DFT results

YGaN2 in P4/mmm / MACE-MPA-0 (machine-learned potential) / ΔH<sub>f</sub>: -0.7 eV/atom
orthorhombic CrReO<sub>4</sub> in Immm, +2.25% uniaxial strain along [001], other dimensions held / DFT-PBE / mean NN distance: 1.945 Å / minimum distance from Cr to its nearest neighbors: 1.916 Å / longest Cr bond length in the first coordination shell: 2.173 Å
rhombohedral TaHfSi<sub>2</sub> in R-3m / DFT-PBE / density of states N(E) averaged over approximately E<sub>F</sub> ± 0.2 eV: 0.542 states/eV per atom / average band velocity magnitude at E<sub>F</sub>: 4.713 10⁵ m/s
Ga2AlInSb4 in Pmm2, No. 25, under uniaxial strain of +4.5% in the [010] direction / DFT-PBE / uniaxial stress (tension positive): 2.616 GPa
tetragonal Cd<sub>3</sub>Mg<sub>2</sub>O<sub>5</sub> in I-4m2 / DFT-PBEsol / ΔH<sub>f</sub>: -1.7 eV/atom
tetragonal Cd<sub>5</sub>S<sub>3</sub>Se<sub>2</sub> in I-4m2 / Stillinger-Weber (force field) / average volume per atom: 26 A^3/atom
hexagonal-diamond Ge / PET-OMat-S (machine-learned potential) / average volume per atom: 24 A^3/atom [expt.: Ge (Fd-3m): volume = 22.64 Å³/atom (298 K, diffraction)]
Sr3SiSe in P3m1, at 4 GPa / PET-OMat-S (machine-learned potential) / average volume per atom: 31 A^3/atom
cubic NiCo<sub>3</sub>Si<sub>8</sub> in Pm-3m / LAK / average volume per atom: 13 A^3/atom
trigonal VSiC<sub>2</sub> in P3m1 / DFT-PBEsol / ΔH<sub>f</sub>: 0.0 eV/atom
Mo4SSe7 in Cm, -1.6% uniaxial strain along [010] / PBE+D3(BJ) / lattice parameter a: 26.01 Å / cell parameter along the b axis: 3.209 Å / unit-cell edge length c: 5.665 Å / density: 6.969 g/cm³ / mean NN distance: 2.489 Å / minimum distance from S to its nearest neighbors: 2.400 Å
orthorhombic CoRhLu in Imma, +3% biaxial strain in the (001) plane / RPBE / magnetization M: 0.5 μB/atom
filled skutterudite Os<sub>4</sub>LaSb<sub>12</sub> / r2SCAN+SOC / average volume per atom: 24 A^3/atom
orthorhombic ZnSrO<sub>2</sub> in Pnma / DFT-r2SCAN / average volume per atom: 14 A^3/atom [expt.: volume = 13.90 Å³/atom (diffraction)]
cubic Ga<sub>4</sub>SbAs<sub>3</sub> in P-43m, -1.5% uniaxial strain along [110] / DFT-PBEsol / density: 5.424 g/cm³ / mean NN distance: 2.478 Å / minimum distance from Ga to its nearest neighbors: 2.463 Å / longest Ga bond length in the first coordination shell: 2.585 Å / average transverse strain: 0.379 %
AgCuAl in P3m1, at 6 GPa / DFT (LDA) / density of states N(E) averaged over approximately E<sub>F</sub> ± 0.2 eV: 0.288 states/eV per atom / average band velocity magnitude at E<sub>F</sub>: 9.263 10⁵ m/s
tetragonal SnCdCs<sub>2</sub>Cl<sub>6</sub> in P4/mmm / PET-OMAD-S (machine-learned potential) / minimum optical phonon frequency ω<sub>min</sub> at the Γ point (imaginary modes negative): 29.68 cm^-1
MgZnHf2O6 in R3, at 6 GPa / PET-OMAD-S (machine-learned potential) / average volume per atom: 11 A^3/atom
hexagonal SnSeTe in P6<sub>3</sub>mc / rev-vdW-DF2 / ΔH<sub>f</sub>: -0.1 eV/atom
orthorhombic PbAlY in Cmcm / DFT-PBEsol / average volume per atom: 24 A^3/atom
Pb2AlTaO6 in P4/mmm, +4.5% shear strain between [001] and [110] / PBE0@PBE / calculated minimum direct energy gap: 3.497 eV
monoclinic GaIn<sub>2</sub>Sb<sub>3</sub> in Cc / PET-OMat-S+D3(BJ) (machine-learned potential) / ΔH<sub>f</sub>: 0.0 eV/atom
Ru2GeSi in P21, +1.6% uniaxial strain along [001] / HSE06@PBE (remark: doubtful: the k-points may have missed a band edge, or a crossing of bands) / calculated minimum direct energy gap: 0.451 eV [expt.: unstrained RuSi0.5Ge0.5 (alloy, P213): band gap = 0.2 eV (electrical transport)]
Pb2SeTe in R-3m, +1% biaxial strain in the (0001) plane / GFN1-xTB (tight binding) / minimum optical phonon frequency ω<sub>min</sub> at the Γ point (imaginary modes negative): -54.05 cm^-1